DFT results

- As2Se3 (arsenic(III) selenide) [P-3m1]: r2SCAN+rVV10 mean atomic volume 23.4 Å³/atom; vs measured: As2Se3 (P21/c): volume = 25.93 Å³/atom (diffraction)
- Ti2Te5S [Pm]: LDA mean atomic volume 24.2 Å³/atom